{"compound": "LaLuO3", "space_group": "P3m1", "system": "+1.5% biaxial strain in the (0001) plane", "method": "MACE-MPA-0 (machine-learned potential)", "mean atomic volume [Å³ per atom]": 14.9}
{"compound": "D022 niobium trialuminide", "method": "PBE", "mean atomic volume [Å³ per atom]": 16.1}
{"compound": "Sc4HfZrO10", "space_group": "Amm2", "system": "-0.5% biaxial strain in the (001) plane", "method": "MACE-MPA-0+D3(BJ) (machine-learned potential)", "mean atomic volume [Å³ per atom]": 13.5}
{"compound": "orthorhombic TiRuO₄", "space_group": "No. 31", "system": "uniaxial [001] strain of -1.5%", "method": "MACE-MPA-0 (machine-learned potential)", "mean atomic volume [Å³ per atom]": 10.9}
{"compound": "cubic strontium titanium oxide", "system": "uniaxial [111] strain of +1.6%", "method": "PET-OMAD-S (machine-learned potential)", "mean atomic volume [Å³ per atom]": 11.9, "experiment": "unstrained SrTiO3 (Pm-3m): volume = 11.91 Å³/atom (diffraction)"}
{"compound": "cubic VPt₃", "space_group": "No. 221", "system": "(111)-plane biaxial strain: -1.5%", "method": "PBE", "mean atomic volume [Å³ per atom]": 14.7, "experiment": "unstrained VPt3 (Pm-3m): volume = 14.49 Å³/atom (diffraction)"}
{"compound": "monoclinic Zn₁₀SSe₈Te", "space_group": "No. 8", "method": "PBEsol", "mean atomic volume [Å³ per atom]": 22.6}
{"compound": "monoclinic Si₃CGe₂", "space_group": "No. 8", "system": "(010)-plane biaxial strain: +1%", "method": "GFN1-xTB (tight binding)", "mean atomic volume [Å³ per atom]": 18.7}
{"compound": "tetragonal EuNb₂O₆", "space_group": "No. 123", "method": "PBEsol", "mean atomic volume [Å³ per atom]": 13.5}
{"compound": "Zn7S4Se3", "space_group": "R3m", "system": "R3m order with 43% unlike pairs", "method": "Stillinger-Weber (force field)", "mean atomic volume [Å³ per atom]": 21.2}
{"compound": "orthorhombic HfVSiGe", "space_group": "No. 25", "system": "(001)-plane biaxial strain: +2.4%", "method": "PBE", "mean atomic volume [Å³ per atom]": 16.8}
{"compound": "rhombohedral Ru₄GeSi₃", "space_group": "No. 146", "method": "LDA", "mean atomic volume [Å³ per atom]": 13.0}
{"compound": "hexagonal HfZrN₂", "space_group": "No. 187", "system": "(0001)-plane biaxial strain: +1.6%", "method": "LDA", "mean atomic volume [Å³ per atom]": 11.6}
{"compound": "CdSnAs2", "space_group": "R-3m", "method": "MACE-MPA-0 (machine-learned potential)", "mean atomic volume [Å³ per atom]": 23.2}
{"compound": "trigonal Al₆PAs₃Sb₂", "space_group": "No. 156", "method": "SevenNet-l3i5 (machine-learned potential)", "mean atomic volume [Å³ per atom]": 25.1}
{"compound": "4H-germanium", "system": "under an applied pressure of 3 GPa", "method": "PBE", "mean atomic volume [Å³ per atom]": 22.9, "experiment": "Ge (Fd-3m) at ambient pressure: volume = 22.63 Å³/atom (298 K, diffraction)"}
{"compound": "cubic MgSiNi₃", "space_group": "No. 221", "method": "revTPSS", "mean atomic volume [Å³ per atom]": 14.5}
{"compound": "PdAu", "space_group": "R-3m", "system": "+1.2% uniaxial strain along [1-100]", "method": "PET-OMAD-S (machine-learned potential)", "mean atomic volume [Å³ per atom]": 15.7}
{"compound": "orthorhombic HfTiCSi", "space_group": "No. 31", "system": "(001)-plane biaxial strain: -2.4%", "method": "PBEsol", "mean atomic volume [Å³ per atom]": 12.9}
{"compound": "marcasite-type ruthenium diarsenide", "space_group": "No. 58", "method": "SevenNet-l3i5 (machine-learned potential)", "mean atomic volume [Å³ per atom]": 17.3, "experiment": "volume = 16.61 Å³/atom (diffraction)"}
{"compound": "ζ′-Au₅Sn", "system": "(101̄0)-plane biaxial strain: +0.8%", "method": "LDA", "mean atomic volume [Å³ per atom]": 17.5, "experiment": "unstrained Au5Sn (R32): volume = 17.88 Å³/atom (diffraction)"}
{"compound": "cubic Rb₄SnS₄", "space_group": "No. 215", "method": "PBEsol", "mean atomic volume [Å³ per atom]": 33.0, "experiment": "Rb4SnS4 (P-43n): volume = 33.81 Å³/atom (294 K, diffraction)"}
{"compound": "CuAu-I-type Ga₂AsSb", "system": "uniaxial [001] strain of +3%", "method": "MACE-MPA-0 (machine-learned potential)", "mean atomic volume [Å³ per atom]": 26.9}
{"compound": "orthorhombic CdZnHf₄O₁₀", "space_group": "No. 38", "method": "PBEsol", "mean atomic volume [Å³ per atom]": 13.7}